Formula  Space group  System  Theory  Result  observed
TlGaSe2  I4/mcm  (100) surface, 3.9 Å film  DFT-r2SCAN  theoretical smallest direct gap 1.249 eV  -
Ge3Si3C2  P3m1  -  DFT-PBE  DOS within ~0.4 eV of E_F 0.148 states/eV per atom  -
CSi₃  P-4m2  -  DFT-PBEsol  DOS within ~0.4 eV of E_F 0.140 states/eV per atom  -
B11 AgTi  P4/nmm  -  DFT-PBEsol  volume per atom 16.6 Å³ per atom  AgTi (P4/mmm): volume = 17.17 Å³/atom (diffraction)